Simulation summary

Task: estimate the vdW-DF2 result for Hf2IrO8Ti (C2/m) (biaxial ε_∥ = -3%, (001) plane).
Answer: net magnetic moment 0.1 μB/atom

Q: What does rigid-ion Morse (force field) give for BaO6SrTi2 (P4/mmm) (biaxial ε_∥ = -0.8%, (001) plane)?
A: The volume is 12 Å³/atom.

Task: estimate the HSE06 result for Fe6Cu3PdNi2 (P4/mmm) (-2.25% biaxial strain in the (001) plane).
Answer: calculated band gap 0.0 eV

Task: estimate the PBEsol+SOC result for Hf4Ir3Mo (I4/mmm).
Answer: density of states within about 0.2 eV of the Fermi level 0.396 states/eV per atom

Q: What does LDA give for Y2Ni3MnGe4 (P-4m2) (-2.4% biaxial strain in the (001) plane)?
A: The density of states within about 0.2 eV of the Fermi level is 0.589 states/eV per atom and the largest spin moment on one atom is 2.365 μB.

Task: estimate the MACE-MPA-0 (machine-learned potential) result for CoNi3Sn6Y (Cm) (biaxial ε_∥ = -1%, (001) plane).
Answer: energy relative to the unstrained cell 1.551 meV/atom and mean in-plane stress, positive in tension -1.286 GPa

Q: What does r2SCAN give for Li2SeTa2Te3 (P3m1)?
A: The lowest optical phonon at the zone centre (negative if imaginary) is 31.48 cm⁻¹.

Task: estimate the SevenNet-0 (machine-learned potential) result for Co3Cu5Ru4 (P3m1) (remark: without LO-TO splitting).
Answer: highest zone-center phonon frequency 274 cm-1

Task: estimate the PBEsol result for As2In3Sb (P-3m1) (ε_[0001] = +2.4%, uniaxial).
Answer: volume 24 Å³/atom

Task: estimate the LDA result for CdLa2S4 (Fd-3m) (remark: doubtful: it includes the strain energy of another functional's geometry).
Answer: formation energy -1.7 eV/atom

Task: estimate the r2SCAN result for Ag2Co8Ni (C2/m) (fixed Rh2Co8Ni cell).
Answer: density of states within about 0.4 eV of the Fermi level 0.732 states/eV per atom, spin polarisation near the Fermi level -66.22 % and largest spin moment on one atom 1.994 μB

Q: What does LDA (VWN) give for CoTi (Pm-3m) (biaxial ε_∥ = +2%, (110) plane)?
A: The density of states within about 0.2 eV of the Fermi level is 1.376 states/eV per atom, the mean Fermi velocity is 3.193 10⁵ m/s and the largest spin moment on one atom is 0.000 μB.

Task: estimate the HSE06 result for BaHfAs2O8 (P-3m1) (on the lattice of BaHfV2O8).
Answer: calculated band gap 5.3 eV

Q: What does GFN1-xTB (tight binding) give for cubic GaN?
A: The volume is 13 Å³/atom.
In experiments on GaN (P63mc), the volume is 11.52 Å³/atom (diffraction).

Task: estimate the SCAN result for NiRhAl2 (Fm-3m).
Answer: formation energy -1.0 eV/atom

Task: estimate the r2SCAN result for FeGaMn2N (P4/mmm).
Answer: density of states within about 0.2 eV of the Fermi level 0.572 states/eV per atom, spin polarisation near the Fermi level -9.76 % and largest spin moment on one atom 3.456 μB

Q: What does HSE06 give for Ca2In (Cmcm) (P = 3 GPa)?
A: The density of states within about 0.2 eV of the Fermi level is 0.512 states/eV per atom.

Task: estimate the BEEF-vdW result for NaCl-type SbSn.
Answer: density of states within about 0.2 eV of the Fermi level 0.499 states/eV per atom, mean Fermi velocity 12.58 10⁵ m/s, shear modulus (Hill average) 23.77 GPa, Young's modulus (Hill average) 60.61 GPa, Poisson's ratio (Hill average) 0.275 and longitudinal speed of sound in a polycrystal 3.421 km/s

Q: What does BEEF-vdW give for TiV3Si2C6 (P3m1)?
A: The volume is 12 Å³/atom.

Task: estimate the r2SCAN result for Sc4As3N (Pm-3m).
Answer: volume 19 Å³/atom

Task: estimate the PET-MAD-S 1.6 (machine-learned potential) result for In2Pb (Fm-3m).
Answer: formation energy 0.1 eV/atom

Task: estimate the r2SCAN result for Y2Pt3Pd3 (Pmmm) (+1% biaxial strain in the (001) plane).
Answer: lattice constant a 4.102 Å, lattice constant b 4.136 Å, lattice constant c 8.185 Å, density 12.94 g/cm³, mean distance to the nearest neighbour 2.896 Å and shortest distance from Pd to its first shell of neighbours 2.892 Å

Q: What does r2SCAN give for InLa2Pt4Si3 (P-4m2) (biaxial ε_∥ = +1%, (001) plane)?
A: The calculated band gap is 0.0 eV.

Q: What does PET-OMat-S (machine-learned potential) give for Ga3Te4 (C2/m)?
A: The lowest optical phonon at the zone centre (negative if imaginary) is 30.74 cm⁻¹.